Simulation summary

Crystal; Symmetry; Case; Method; Remark; Result; observed
Si₂CGe; P3m1, #156; neutral Li interstitial defect, 32 atoms/cell; PBEsol+D3; -; density of states within about 0.4 eV of the Fermi energy 0.193 states/eV per atom; -
Hf2Ge; I4/mcm; -; DFT-PBEsol; -; density of states within about 0.4 eV of the Fermi energy 0.431 states/eV per atom; -
Mo₆PtAl; Pm3̄, #200; neutral antisite Pt on the Al sublattice, 32 atoms/cell; DFT-PBEsol; -; density of states within about 0.4 eV of the Fermi energy 0.739 states/eV per atom; -
MoPtTe4; P-6m2; Nb substituting for Mo, 1 in 4; rVV10; -; density of states within about 0.4 eV of the Fermi energy 0.462 states/eV per atom; -
ZrSeTe; P3m1, #156; -; vdW-DF; -; density of states within about 0.4 eV of the Fermi energy 0.240 states/eV per atom; -
ordered Ta₀.₅Nb₀.₅N; P3̄m1, #164; -; optB88-vdW; -; density of states within about 0.4 eV of the Fermi energy 0.181 states/eV per atom; -
Ta₅NbN₃; Cm, #8; P substitutional on N (site 2 of 2), 1 out of 9; r2SCAN+D3(BJ)-ATM; -; density of states within about 0.4 eV of the Fermi energy 0.389 states/eV per atom; -
AlB2-type titanium diboride; P6/mmm, #191; -; DFT (LDA); -; density of states within about 0.4 eV of the Fermi energy 0.131 states/eV per atom; -
Ge₂SiC; Pmm2, #25; P substitutional on C, dopant: P, 25%; GFN1-xTB (tight binding); doubtful: the cells may differ in a second way, such as a distortion that only some of them made, so their differences needn't come from the stated change; density of states within about 0.4 eV of the Fermi energy 0.177 states/eV per atom; -
Hf2WTiO8; Cmmm; Ta substituting for Hf, 1 in 4; DFT (LDA); doubtful: the cells may differ in a second way, such as a distortion that only some of them made, so their differences needn't come from the stated change; density of states within about 0.4 eV of the Fermi energy 0.522 states/eV per atom; -
bcc tungsten; -; -; DFT-PBE; -; "density of states within about 0.4 eV of the Fermi energy 0.484 states/eV per atom; arithmetic mean of the Voigt and Reuss shear moduli 148.1 GPa; E_VRH 382.4 GPa; elastic stiffness coefficient c11 513.5 GPa; elastic stiffness coefficient c12 201.0 GPa; elastic stiffness coefficient c44 142.8 GPa"; shear modulus 150 GPa (soft), Young's modulus 406 GPa, C11 513 GPa (single crystal), C12 205.8 GPa (single crystal, 293 K, ultrasonic), C44 160.8 GPa (295 K, ultrasonic interferometry)
SnSi₅C₃Ge₃; P3m1, #156; -; DFT-PBE; -; density of states within about 0.4 eV of the Fermi energy 0.129 states/eV per atom; -
NbSnS₄; P2/m, #10; -; r2SCAN+rVV10; -; density of states within about 0.4 eV of the Fermi energy 0.339 states/eV per atom; -
Ti₂CN; R3̄m, #166; -; RPBE; -; density of states within about 0.4 eV of the Fermi energy 0.319 states/eV per atom; -
MoNbS₄; P6̄m2, #187; -1.2% biaxial strain in the (0001) plane; DFT-PBEsol; -; density of states within about 0.4 eV of the Fermi energy 0.363 states/eV per atom; -
ordered Mg₂.₅Zn₂.₅Ag; Pm, #6; -; PW91; -; density of states within about 0.4 eV of the Fermi energy 0.317 states/eV per atom; -
NbW3B4; Amm2; N substituting for B (site 3 of 3), 1 in 12; DFT-PBE; -; density of states within about 0.4 eV of the Fermi energy 0.368 states/eV per atom; -
Cu₂Al₃; P3̄m1, #164; -; r2SCAN+D3(BJ); -; density of states within about 0.4 eV of the Fermi energy 0.222 states/eV per atom; -
Hf₂CN; P4/mmm, #123; -; LAK; -; density of states within about 0.4 eV of the Fermi energy 0.207 states/eV per atom; -
Ni2GeSi; P21/m; Zn substituting for Si, 1 in 8; DFT-PBEsol; -; density of states within about 0.4 eV of the Fermi energy 0.285 states/eV per atom; -
Re₂C; P6₃/mmc, #194; -; DFT-r2SCAN; -; density of states within about 0.4 eV of the Fermi energy 0.241 states/eV per atom; -
rhombohedral antimony; R3̄m, #166; substitutional Si dopant, 1 out of 32; r2SCAN+rVV10; doubtful; density of states within about 0.4 eV of the Fermi energy 0.154 states/eV per atom; -
Ti₂SeS₂Te; P3m1, #156; -; rev-vdW-DF2; -; density of states within about 0.4 eV of the Fermi energy 0.613 states/eV per atom; -
Cu₂SeBr; R3m, #160; Cl substitutional on Br, dopant: Cl, 14.3%; DFT-PBEsol; -; density of states within about 0.4 eV of the Fermi energy 0.513 states/eV per atom; -